Task: estimate the PBE result for V2MnCoAs2 (space group R3m) (-4.5% biaxial strain in the (11-20) plane) (remark: without LO-TO splitting).
Answer: highest optical phonon frequency at Γ 368 cm^-1

Q: What does r2SCAN give for monoclinic Ge3Ni2Ru2Si (space group Pm, no. 6) (at the lattice parameters of Co2Ni2SiGe3)?
A: The electronic density of states near the Fermi level (within about 0.2 eV) is 0.216 states/eV per atom.

Q: What does WC give for rhombohedral BNbSi2 (space group R3m, no. 160) (remark: doubtful: it includes the strain energy of another functional's geometry)?
A: The enthalpy of formation is 0.0 eV per atom.

Task: estimate the PBEsol result for rhombohedral Al2GaIn4P7 (space group R3m, no. 160) (under 1 GPa).
Answer: harmonic mean of the directional hole effective masses 0.231 mₑ

Task: estimate the MACE-MPA-0+D3(BJ) (machine-learned potential) result for rhombohedral Bi2HfO6Pb (space group R3, no. 146).
Answer: volume 16 Å^3/atom

Task: estimate the PBEsol result for hexagonal La2O3 (biaxial ε∥ = +3%, (0001) plane).
Answer: lattice parameter a 4.022 angstrom, lattice parameter c 5.797 angstrom, theoretical density 6.663 g/cm3, average nearest-neighbor distance 2.439 angstrom, shortest bond length from La to its first coordination sphere 2.370 angstrom and longest La–X distance (X = first-shell neighbor) 2.717 angstrom
Measurements on unstrained La2O3 (P-3m1) find a = 3.93, c = 6.12 Å (powder X-ray diffraction) and a density of 6500 kg/m³, or 6.5 g/cm³.

Task: estimate the r2SCAN result for monoclinic CoF2O2Te (space group C2/c, no. 15).
Answer: net magnetization 0.0 μB per atom

Task: estimate the r2SCAN+rVV10 result for hexagonal BN (space group P-6m2, no. 187) (biaxial ε∥ = +3%, (0001) plane).
Answer: volume 9 Å^3/atom
Experiment gives unstrained BN (F-43m) a volume of 5.91 Å³/atom (diffraction).

Q: What does PBEsol give for orthorhombic LiMnO2 (biaxial ε∥ = +0.5%, (010) plane)?
A: The volume is 9 Å^3/atom.
As measured, unstrained LiMnO2 (Pmmn) has a volume of 9.23 Å³/atom (diffraction).

Task: estimate the PBEsol result for hexagonal BiCo4In (space group P-6m2, no. 187) (under 3 GPa).
Answer: net magnetization 0.6 μB per atom

Task: estimate the r2SCAN result for hexagonal SeTeZn2 (space group P-6m2, no. 187) (remark: doubtful: it includes the strain energy of another functional's geometry).
Answer: enthalpy of formation -0.3 eV per atom

Task: estimate the PBEsol result for tetragonal BrCl2Cs3IK (space group P4/mmm, no. 123) (remark: doubtful).
Answer: harmonic mean of the directional hole effective masses 1.013 mₑ

Task: estimate the HSE06@PBE result for rhombohedral AlGa2InO6 (space group R3, no. 146).
Answer: theoretical minimum direct band gap 4.517 eV

Task: estimate the PBE result for 2H-SiC (space group P63mc) (+0.75% shear strain between [1-100] and [0001]).
Answer: theoretical energy gap 2.3 eV
Measurements on unstrained SiC (2H, P63mc) find a band gap of 3.2 eV.

Q: What does r2SCAN give for orthorhombic B4V3 (space group Immm, no. 71)?
A: The volume is 8 Å^3/atom.
Measurements on B4V3 (Immm) find a volume of 8.52 Å³/atom (diffraction).

Task: estimate the PBE result for hexagonal C6Nb5Ta (space group P-6, no. 174) (biaxial ε∥ = +1%, (0001) plane).
Answer: theoretical energy gap 0.0 eV